DFT results

MgHfAgTl (F-43m) by DFT-PBE -> formation energy from the elements 0.05 eV per atom
NaCl-type yttrium monoselenide by DFT (LDA) -> C44 16.33 GPa, Voigt-Reuss-Hill Poisson ratio ν_VRH 0.320, vL (polycrystal) 4.873 km s⁻¹, transverse sound velocity vt of the polycrystalline aggregate 2.506 km s⁻¹, Debye temperature derived from elastic moduli 296.7 K
hexagonal boron nitride, under an applied pressure of 2 GPa by HSE06@PBE -> calculated energy band gap 4.54 eV; vs expt.: BN (hexagonal, P63/mmc) at ambient pressure: band gap 6.4 eV (approximate)
rhombohedral Cd2Zn5S6Se (R3m) by Stillinger-Weber (force field) (remark: without LO-TO splitting) -> ω_max(Γ) 457 1/cm
triclinic ordered Cs0.5Rb0.5LuSe2 (P1) by PBE+D3(BJ) (remark: doubtful: it includes the strain energy of another functional's geometry) -> formation energy from the elements -1.81 eV per atom
cubic Eu3Pd6Ge2 (Im-3m) by PBE+U -> maximum atom-resolved spin moment 6.740 Bohr magnetons
monoclinic ordered Hf0.25Zr0.25Ti0.5Si (Pm), +3% [010] uniaxial strain, lateral dimensions fixed by DFT-PBEsol (remark: doubtful: the k-mesh, or the interpolation on it, may be too coarse) -> N(E) within ~0.2 eV of EF 0.279 states/eV per atom
fluorite-type PtGa2 (Fm-3m) by DFT-PBEsol -> incompressibility 131 GPa
monoclinic PtIrSi (Pm) by MACE-MPA-0 (machine-learned potential) -> polycrystalline shear modulus in the Voigt-Reuss-Hill approximation 42.89 GPa, Young's modulus (Voigt–Reuss–Hill average) 121.1 GPa, Voigt-Reuss-Hill Poisson ratio ν_VRH 0.411, vL (polycrystal) 4.229 km s⁻¹, transverse sound velocity vt of the polycrystalline aggregate 1.640 km s⁻¹, Debye temperature derived from elastic moduli 227.4 K
orthorhombic sulphur (Pbam), [001] axis strained uniaxially by -1% by PBE+D3(BJ) (remark: doubtful) -> total energy per atom referenced to zero strain 1.924 meV per atom
orthorhombic ordered W0.75Mo0.25O3 (Pmmm) by DFT-PBE -> lattice parameter a 3.831 Å, lattice parameter b 5.417 Å, c-axis lattice parameter 10.83 Å, volumetric mass density 6.200 g/cm^3, average distance from each atom to its closest neighbor 1.914 Å
SnTaVS6, sheet by hybrid DFT (HSE06) (remark: doubtful: this k-mesh is coarse for a metal) -> WF 5.61 eV
TiGaO3 (R3c), on the lattice of TiInO3 by DFT-PBEsol -> average distance from each atom to its closest neighbor 2.001 Å, average Ga-site bond length (6 nearest neighbors) 2.185 Å
ZrTe2, sheet, on the lattice of TiTe2 by DFT (r2SCAN) -> minimum optical phonon frequency ω_min at the Γ point (imaginary modes negative) 97.95 1/cm
orthorhombic ordered In0.5Ga0.5Te (I222), (001) biaxial strain, ε = -4.5% by vdW-DF-C09 -> total energy per atom referenced to zero strain 25.14 meV per atom, average in-plane stress (tensile positive) -3.180 GPa
NiAs-type magnesium telluride, (10-10) biaxial strain, ε = -2% by DFT-PBEsol -> volume per atom 25.2 Å3/atom; vs expt.: unstrained MgTe (P63mc): volume 32.42 Å³/atom (diffraction)
rhombohedral PbTiCl6 (R3), (0001) biaxial strain, ε = +3% by rev-vdW-DF2 -> total energy per atom referenced to zero strain 5.330 meV per atom, average in-plane stress (tensile positive) 1.014 GPa
tetragonal indium monobismuthide (P4/nmm), [001] axis strained uniaxially by -1.2% by PBE+D3(BJ) (remark: doubtful) -> N(E) within ~0.2 eV of EF 0.319 states/eV per atom
rhombohedral K3Au3Sb2 (R-3m) by DFT-PBE -> volume per atom 31.4 Å3/atom; vs expt.: volume 29.83 Å³/atom (diffraction)
hexagonal hafnium mononitride (P63/mmc) by DFT-PBEsol -> volumetric mass density 14.04 g/cm^3, lattice parameter a 3.124 Å, c-axis lattice parameter 5.386 Å, average Hf-site bond length (6 nearest neighbors) 2.251 Å; vs expt.: HfN (cubic, Fm-3m): density 13.9 g/cm³
orthorhombic ordered In0.5Al0.5As0.5Sb0.5 (Ima2), Ima2 configuration by PET-OMAD-S+D3(BJ) (machine-learned potential) -> total-energy difference E − E(ordered Pm) -5.579 meV per atom
tetragonal MnNiCo6 (P4/mmm) by DFT (LDA) (remark: doubtful) -> magnetic moment 0.57 μB/atom
orthorhombic NbMnB2 (Amm2), spin-unpolarized by PW91 -> N(E) within ~0.4 eV of EF 0.866 states/eV per atom
tetragonal MnFeNi2 (P4/mmm), (001) biaxial strain, ε = -1% by MACE-MPA-0 (machine-learned potential) -> total energy per atom referenced to zero strain 1.717 meV per atom, average in-plane stress (tensile positive) -2.433 GPa
monoclinic InAlS3 (Cm) by TASK (remark: doubtful) -> electron effective mass 0.43 mₑ
monoclinic CaLa2SnO6 (P21/c) by DFT-PBE (remark: doubtful) -> direction-averaged hole mass mh (harmonic mean) 2.604 mₑ
trigonal K2NaCl3 (P-3m1) by GW (G₀W₀@LDA) -> calculated energy band gap 8.04 eV
monoclinic Ga2Al4As3Sb3 (Cm) by PBE+D3(BJ) -> electron effective mass 0.08 mₑ
GeHf5N8 (Pm) by vdW-DF2 (remark: doubtful: it includes the strain energy of another functional's geometry) -> formation energy from the elements -1.54 eV per atom
rhombohedral ordered Cd0.2Hg0.8S (R3m) by Stillinger-Weber (force field) -> volume per atom 25.1 Å3/atom
Cd4HgS2Te3 (Cm) by Stillinger-Weber (force field) (remark: without LO-TO splitting) -> ω_max(Γ) 351 1/cm
orthorhombic Eu2Rh3Sn5 (Cmc21) by PBE+U -> lattice parameter a 4.561 Å, lattice parameter b 27.07 Å, c-axis lattice parameter 7.300 Å